DFT results

| Crystal | Space group | Method | Calculated band gap [eV] | measured |
|---|---|---|---|---|
| Lu3Au3Bi2Sb2 | I213 | r2SCAN+rVV10 | 0.59 | - |
| Cs5RbIn2Bi2As2 | C2/m | HSE06 | 1.10 | - |
| Li3PoF | Pm-3m | HSE06 | 3.11 | - |
| BaZn(CO3)F2 | P63/m | HSE06 | 7.02 | - |
| AlGeO3 | P-3 | G0W0 with spin-orbit coupling | 5.81 | - |
| MgHfSb2O8 | Immm | DD-r2SCANH with spin-orbit coupling | 4.78 | - |
| NaGaSb4 | F222 | DD-RSH-CAM with spin-orbit coupling | 0.92 | - |
| MgWO4 | C2/m | r2SCANh | 5.72 | MgWO4 (wolframite, monoclinic, P2/c): band gap 4.06 eV |
| PbCuScS3 | Cmcm | r2SCAN | 1.36 | - |
| Ag3AuIn2Ga2Te8 | P-4 | HSE06 | 0.86 | - |
| BaRu3Ge2 | P6/mmm | r2SCAN | 0.00 | - |
| Bi2S3 | P63mc | HSE06 | 1.30 | Bi2S3 (Pnma): band gap 1.3 eV (direct) |
| PbBiZrNbO7 | P41 | r2SCANh | 3.64 | - |
| Zn2Be11S12 | C2 | HSE06 | 2.17 | - |
| Y8Pt8O27 | Pmm2 | DD-r2SCANH with spin-orbit coupling | 1.16 | - |
| MoSi2 | P6222 | DD-r2SCANH with spin-orbit coupling | 0.22 | - |